Q: What does vdW-DF2 give for Rh2MgS4 in Fd-3m, #227 (on the lattice of MnRh2S4)?
A: The Poisson's ratio (Hill) is 0.348, the aggregate compressional wave velocity V_P is 5.712 km/s, the isotropic aggregate V_S is 2.755 km/s and the Debye characteristic temperature from elastic data is 343.4 K.

Q: What does DFT-PBEsol give for Mo5Zr3 in Im-3m, #229?
A: The Poisson's ratio (Hill) is 0.409, the aggregate compressional wave velocity V_P is 5.102 km/s, the isotropic aggregate V_S is 2.000 km/s and the Debye characteristic temperature from elastic data is 261.6 K.

Q: What does DFT-r2SCAN give for IrRh7 in Fm-3m?
A: The Poisson's ratio (Hill) is 0.252, the aggregate compressional wave velocity V_P is 6.200 km/s, the isotropic aggregate V_S is 3.569 km/s and the Debye characteristic temperature from elastic data is 492.3 K.

Task: estimate the DFT-PBEsol result for UZnBa2O6 in Fm-3m, #225.
Answer: Poisson's ratio (Hill) 0.323, aggregate compressional wave velocity V_P 4.934 km/s, isotropic aggregate V_S 2.525 km/s and Debye characteristic temperature from elastic data 345.1 K

Q: What does DFT-PBEsol give for Hf2Rh6C in Fm-3m?
A: The Poisson's ratio (Hill) is 0.302, the aggregate compressional wave velocity V_P is 5.615 km/s, the isotropic aggregate V_S is 2.989 km/s and the Debye characteristic temperature from elastic data is 414.5 K.

Experiment gives InN (wurtzite, P63mc) at ambient pressure a Debye temperature of 660 K (calorimetric, calorimetry).
Task: estimate the vdW-DF3-opt2 result for rock-salt indium nitride (at 1 GPa).
Answer: Poisson's ratio (Hill) 0.251, aggregate compressional wave velocity V_P 6.028 km/s, isotropic aggregate V_S 3.477 km/s and Debye characteristic temperature from elastic data 491.5 K

Task: estimate the DFT-r2SCAN result for pyrite-type iridium disulfide.
Answer: Poisson's ratio (Hill) 0.264, aggregate compressional wave velocity V_P 5.891 km/s, isotropic aggregate V_S 3.337 km/s and Debye characteristic temperature from elastic data 442.4 K

Task: estimate the GAM result for Sc4GeTe3 in Pm-3m, #221.
Answer: Poisson's ratio (Hill) 0.292, aggregate compressional wave velocity V_P 4.233 km/s, isotropic aggregate V_S 2.294 km/s and Debye characteristic temperature from elastic data 260.6 K

Q: What does DFT-PBEsol give for Sr4Al6O12S in I-43m?
A: The Poisson's ratio (Hill) is 0.353, the aggregate compressional wave velocity V_P is 6.387 km/s, the isotropic aggregate V_S is 3.048 km/s and the Debye characteristic temperature from elastic data is 394.6 K.

Q: What does DFT (LDA) give for krypton in Fm-3m, #225 (at 4 GPa)?
A: The Poisson's ratio (Hill) is 0.322.

Task: estimate the DFT-PBEsol result for TiNi2 in Fd-3m.
Answer: Poisson's ratio (Hill) 0.293, aggregate compressional wave velocity V_P 6.617 km/s, isotropic aggregate V_S 3.580 km/s and Debye characteristic temperature from elastic data 518.5 K

Task: estimate the DFT-PBEsol result for VCo2 in Immm.
Answer: Poisson's ratio (Hill) 0.326, aggregate compressional wave velocity V_P 6.538 km/s, isotropic aggregate V_S 3.323 km/s and Debye characteristic temperature from elastic data 500.3 K

Task: estimate the DFT-PBEsol result for CuMo4Ti in F-43m, #216.
Answer: Poisson's ratio (Hill) 0.357, aggregate compressional wave velocity V_P 5.688 km/s, isotropic aggregate V_S 2.684 km/s and Debye characteristic temperature from elastic data 357.3 K

As measured, InAs (F-43m) has a Poisson's ratio of 0.282 (isotropic average of measured elastic constants), a longitudinal speed of sound of 4.2 km/s and a transverse speed of sound of 2.35 km/s. As measured, InAs (sphalerite, F-43m) has a Debye temperature of 249 K (0 K).
Q: What does HSEsol give for NaCl-type indium arsenide?
A: The Poisson's ratio (Hill) is 0.317, the aggregate compressional wave velocity V_P is 4.173 km/s, the isotropic aggregate V_S is 2.162 km/s and the Debye characteristic temperature from elastic data is 256.4 K.

Task: estimate the HSE12 result for ZrCu4Cd in F-43m.
Answer: Poisson's ratio (Hill) 0.281, aggregate compressional wave velocity V_P 4.919 km/s, isotropic aggregate V_S 2.714 km/s and Debye characteristic temperature from elastic data 368.3 K

Q: What does rVV10 give for silicon tetrafluoride in I-43m, #217?
A: The Poisson's ratio (Hill) is 0.302.